Simulation summary

| formula | symmetry | functional | net magnetic moment μ [μB/atom] | measured |
|---|---|---|---|---|
| Cl$_{5}$K$_{4}$Rb | C2/m | r²SCAN+rVV10 | 0.00 | - |
| Ba2BC2N2(CN) | P21/m | DFT (r2SCAN) | 0.00 | - |
| B$_{3}$CoMo | Cmcm | DFT (r2SCAN) | 0.00 | - |
| AgF$_{6}$KNi$_{2}$ | Pmn2$_{1}$ | r²SCAN+U | 0.00 | - |
| AsMnRh | P4/nmm | DFT-PBE | 1.10 | - |
| Cs$_{3}$Pb$_{3}$SrTl | C2/m | DFT (r2SCAN) | 0.00 | - |
| Re2Ni2OsIr | P21/m | DFT (r2SCAN) | 0.00 | - |
| YBO$_{3}$ (yttrium borate) | Cm | DFT (r2SCAN) | 0.00 | - |
| MnCoNiAs | P4/nmm | DFT-PBE | 1.32 | - |
| Al$_{3}$BO$_{6}$ | P-1 | hybrid DFT (HSE06) | 0.00 | - |
| Mn$_{2}$PdPt | P4/mmm | DFT-PBE | 0.00 | - |
| CrKSe$_{2}$ | R-3m | DFT-PBE | 0.75 | saturation moment per atom = 0.6825 μB (in a saturating field, 2 K, vibrating-sample magnetometry) |